Crystal; Space group; Method; Remark; Cell volume per atom [Å^3/atom]; expt.
tetragonal Pt2Si; -; PBE0; -; 15.3; volume 15.49 Å³/atom (diffraction)
Tl3CuNb2Se12; P21/c; vdW-DF2; -; 30.8; volume 26.09 Å³/atom (175 K, diffraction)
monoclinic ZrSe3; P21/m; DFT (PBE); -; 26.6; volume 23.89 Å³/atom (diffraction)
cubic CdSc2S4; Fd-3m; HSE06 hybrid DFT; -; 22.3; -
antifluorite Na2S; Fm-3m; PET-OMat (a learned potential that was trained on PBE), at its own relaxed structure and not DFT's; -; 23.6; volume 23.39 Å³/atom (diffraction)
hexagonal Lu5In3; P63/mcm; vdW-DF2; -; 28.7; -
triclinic AgBiP2S6; P-1; BEEF-vdW; it relaxed far from the starting structure; 24.6; volume 21.67 Å³/atom (293 K, diffraction)
niningerite (MgS); -; revPBE+D3; -; 16.8; volume 17.61 Å³/atom (diffraction)
monoclinic EuPO4; P21/c; r2SCAN+rVV10; -; 11.7; volume 11.57 Å³/atom (diffraction)
cubic Laves phase LuIr2; -; PET-OMat (a learned potential that was trained on PBE), at its own relaxed structure and not DFT's; -; 17.6; volume 17.18 Å³/atom (diffraction)
Dy2S3; Pnma; revPBE+D3; -; 20.6; volume 21.40 Å³/atom (diffraction)
orthorhombic AlOCl; Pmmn; optB86b-vdW; -; 15.0; volume 16.71 Å³/atom (diffraction)